orthorhombic Pd1 Sc1 (space group Pnma, no. 62)
functional: r2SCAN
heat of formation: -0.89 eV/atom
experimental value: Pd1 Sc1 (Pm-3m): formation enthalpy = -178 kJ/mol (give or take 0.023, by direct synthesis calorimetry)

orthorhombic Bi1 C1 La4 Te1 (space group Cmcm, no. 63)
functional: r2SCAN+rVV10
heat of formation: -0.92 eV/atom

orthorhombic Ba5 Sb9 (space group Fdd2, no. 43)
functional: r2SCAN+rVV10
heat of formation: -0.88 eV/atom

tetragonal Bi1 Mg2 Rh1 (space group P4/mmm, no. 123)
functional: r2SCAN
heat of formation: -0.31 eV/atom

monoclinic Ba1 H8 Mo2 (space group Cm, no. 8)
functional: r2SCAN
heat of formation: -0.15 eV/atom

monoclinic Cl4 K2 O2 Pu1 (space group C2/m, no. 12)
functional: r2SCAN+rVV10
heat of formation: -2.32 eV/atom

orthorhombic Ta1 Ti1 W4 (space group Cmmm, no. 65)
functional: r2SCAN
heat of formation: -0.08 eV/atom

orthorhombic Ca2 Pt2 Sr1 (space group Cmc21, no. 36)
functional: r2SCAN
heat of formation: -0.82 eV/atom